compound & space group & case & theory & remark & result & measured \\
\hline
monoclinic Bi2OSe2 & C2/m & - & SevenNet-0+D3(BJ) (machine-learned potential) & - & K_0 39 GPa & - \\
tetragonal NiLaSb2 & P4/nmm & +1% biaxial strain in the (110) plane, other dimensions held & PBEsol+DMFT & - & maximum long-time d-shell magnetic moment in the paramagnetic phase 0.080 μB; highest instantaneous on-site magnetic moment of the d electrons 0.958 μB; quasi-particle mass in units of the bare band mass 1.206 & - \\
tetragonal FeAgI4 & I-4 & - & r²SCAN & not the ground state & formation energy -0.5 eV per atom & - \\
tetragonal AuZr2 & I4/mcm & - & GGA-PBEsol & - & resistivity ρ at 300 K 75 micro-ohm cm & - \\
orthorhombic In (indium) & Cmcm & - & GGA-PBEsol & - & lowest optical phonon frequency at Γ (imaginary shown as negative) 31.50 cm-1 & - \\
tetragonal ordered ZnSn0.5Si0.5Sb2 & I-4 & - & PET-MAD-S 1.6 (machine-learned potential) & - & arithmetic mean of the Voigt and Reuss shear moduli 27.10 GPa; isotropic Young's modulus in the Voigt–Reuss–Hill (VRH) scheme 68.66 GPa; elastic stiffness c11 73.21 GPa; elastic stiffness c12 36.31 GPa; elastic stiffness c13 37.13 GPa; elastic stiffness c33 74.66 GPa & - \\
tetragonal TlKH2Cl4 & I422 & - & GGA-PBEsol & - & static ε_r 14 & - \\
rhombohedral HfHgF6 & R-3 & - & GGA-PBEsol & - & lowest optical phonon frequency at Γ (imaginary shown as negative) 44.58 cm-1; orientationally averaged electronic relative permittivity ε_r,∞ 2.399; directionally averaged long-wavelength refractive index 1.549; extraordinary minus ordinary refractive index 0.011 & - \\
tetragonal IrLaCa2Sr & P4/mmm & - & r2SCAN+rVV10 & - & V/N 36 Å^3/atom & - \\
hexagonal CoSe (cobalt(II) selenide) & P6_3/mmc & - & GGA-PBEsol & - & theoretical density 8.223 g/cm³; mean distance to the closest neighbouring atom 2.414 Å; a-axis length 3.551 Å; cell length c 5.099 Å; mean Co-site bond distance (CN = 6) 2.414 Å & density = 7.65 g/cm³ (NiAs type), a = 3.621, c = 5.289 Å (NiAs type) \\
trigonal CuNiSb2 & P-3m1 & +2% biaxial strain in the (11-20) plane, other dimensions held & HSE & - & calculated band gap 0.0 eV & - \\
zinc-blende Si0.5Ge0.5 & - & +1.2% biaxial strain in the (111) plane & HSE & - & V/N 22 Å^3/atom & - \\
hexagonal RuRhTa & P6_3/mmc & - & r²SCAN & - & V/N 15 Å^3/atom & - \\
L10 CuAu & P4/mmm & - & DFT-LDA & - & V/N 14 Å^3/atom & volume = 14.39 Å³/atom (diffraction) \\
cubic BeO (beryllium oxide) & Fm-3m & - & AFQMC & - & cohesive energy (E_coh) 5.667 eV per atom & BeO (P63mc): cohesive energy = 1172 kJ/mol (heats of formation) \\
tetragonal Pd2VCd & P4/mmm & - & PET-OMAD-S (machine-learned potential) & - & formation energy -0.3 eV per atom & - \\
hexagonal BeRbAs & P-6m2 & - & r²SCAN & - & electron effective mass m* 0.28 m₀ & - \\
SnPb3Se3Te & R3m & - & mBEEF & - & electron effective mass m* 0.39 m₀ & - \\
Zr2Ge & I4/mcm & - & GGA-PBEsol & - & V/N 19 Å^3/atom & - \\
rhombohedral ordered ZnS0.2Se0.8 & R3m & - & sX-LDA & - & calculated lowest direct band-gap energy E_dir 2.300 eV & ZnS0.2Se0.8 (P63mc): band gap = 2.84 eV (nanostructure, UV-vis absorption edge) \\
orthorhombic NiYGe2 & Amm2 & - & HSE & - & density of states N(E) averaged over approximately E_F ± 0.2 eV 0.335 states/eV per atom; mean Fermi speed 4.654 10⁵ m/s & - \\
Mn3Mg2STe4 & R3m & - & HSE & not the ground state & V/N 31 Å^3/atom & - \\
monoclinic GaBi3P4 & Pm & - & GGA-PBEsol & - & formation energy 0.2 eV per atom & - \\
AgCd2AlS4 & I-42m & - & r2SCAN+rVV10+SOC & doubtful & reciprocal of the direction-averaged inverse hole effective mass 1.308 m₀ & - \\